DFT results

r2SCAN run on SnV₂ (110) surface (I4/mmm), d_slab = 9.1 Å finished: surface energy = 1.52 J/m2
r²SCAN+SOC run on HfPTe (C2/m), neutral point defect V_Hf, 30-site supercell, all Δμ = 0 relative to the elemental phases (remark: doubtful: it includes the strain energy of another functional's geometry) finished: E_form = 4.90 eV
HSE06 run on MgCd5HgTe7 (P1), As substituting for Te (site 5 of 7), 1 in 14 (remark: doubtful: it includes the strain energy of another functional's geometry) finished: substitutional energy = 1.94 eV
r2SCAN run on AlZr₂N (R3̄m) finished: lattice parameter a = 3.237 Å, cell parameter along the c axis = 21.71 Å, theoretical density = 5.651 g/cc, average distance from each atom to its closest neighbor = 2.448 Å, shortest interatomic distance = 2.267 Å
r2SCAN run on YNa₂KBrCl₅ (P1) finished: enthalpy of mixing ΔH_mix from the R3 end members KNa₂YCl₆ and KNa₂YBr₆ = -1.252 meV/atom
PBEsol run on Bi₂SnIn₉ (P4/mmm), neutral point defect V_In (site 2 of 4), 24-site supercell, all Δμ = 0 relative to the elemental phases (remark: doubtful) finished: E_form = 0.34 eV
HSE06 run on Sc₄CNO₂ (I4/mmm) (remark: doubtful: it includes the strain energy of another functional's geometry) finished: E_f = -2.36 eV per atom
MACE-MPA-0 (machine-learned potential) run on Zn2Sn2GeO8 (C2/m), (100) surface, 15.6 Å film finished: surface energy = 0.26 J/m2
HSE06 run on Bi₂Na₃K₃ (112̄0) surface (P3m1), d_slab = 8.4 Å finished: electron affinity χ = 2.58 eV
r²SCAN+SOC run on Pt₃TeSe₅, point defect Bi_Te in a sheet, substituted fraction x = 1/4 (remark: doubtful: it includes the strain energy of another functional's geometry) finished: substitutional energy = 0.94 eV
HSE06 run on AgNi₈Y₃ (Cm), neutral point defect V_Y (next to 1 Ag, 12 Ni and 3 Y), 36 atoms/cell finished: density of states N(E) averaged over approximately EF ± 0.4 eV = 0.581 states/eV per atom
rSCAN run on Ag₃ZrS₄ (P4̄3m), neutral point defect V_Ag, 32 atoms/cell finished: density of states N(E) averaged over approximately EF ± 0.4 eV = 0.686 states/eV per atom
PET-OMAD-S (machine-learned potential) run on ZnRh₂La₂ (C2/c) finished: bulk modulus B = 87 GPa
LDA run on Pd₃Ta (P6₃/mmc) finished: density of states N(E) averaged over approximately EF ± 0.4 eV = 0.431 states/eV per atom
r²SCAN0 run on In₂PAs (Pmm2), neutral point defect V_In (site 2 of 5), 32 atoms/cell (remark: doubtful: the moment doesn't fit the electron count, so bands are partly filled on this k-mesh) finished: calculated energy gap between occupied and unoccupied states = 0.000 eV, total spin moment ms of the cell = 1.5 μB, largest local spin magnetic moment μ_spin = 0.268 μB
BEEF-vdW run on In₆Se₇S (R3m), far configuration finished: density of states N(E) averaged over approximately EF ± 0.4 eV = 0.183 states/eV per atom
vdW-DF3-opt2 run on W₂SrO₆ (C2/m), neutral point defect V_O (site 1 of 2), 27 atoms/cell (remark: doubtful) finished: calculated largest spacing between adjacent energy levels near the Fermi level = 1.141 eV
HSE06 run on FeIr3 (P4/mmm), Cd substituting for Ir (site 1 of 2), 1 in 24 finished: substitutional energy = 0.81 eV
PBEsol run on Mo₂N₃ (010) surface (Cm), d_slab = 4.3 Å finished: work function φ = 3.82 eV
PBEsol run on CoPO₄ (Pnma), point defect Ir_Co, substituted fraction x = 1/8 (remark: not the ground state) finished: total spin moment ms of the cell = 28 μB, largest local spin magnetic moment μ_spin = 2.874 μB
r²SCAN+rVV10 run on AlNi₂Mo (110) surface (P4/mmm), d_slab = 7.6 Å finished: density of states N(E) averaged over approximately EF ± 0.2 eV = 0.770 states/eV per atom
SevenNet-0+D3(BJ) (machine-learned potential) run on ZnSr₂TeO₆ (C2/m), point defect Sb_Zn, substituted fraction x = 1/4 finished: substitutional energy = 1.65 eV
MS1 run on SnCoRh₂ (I4/mmm) finished: magnetic moment per atom = 0.54 Bohr magnetons per atom [expt.: saturation moment per atom = 0.61 μB]
PET-OMat-S (machine-learned potential) run on RuCoTa (Imma) finished: E_f = -0.15 eV per atom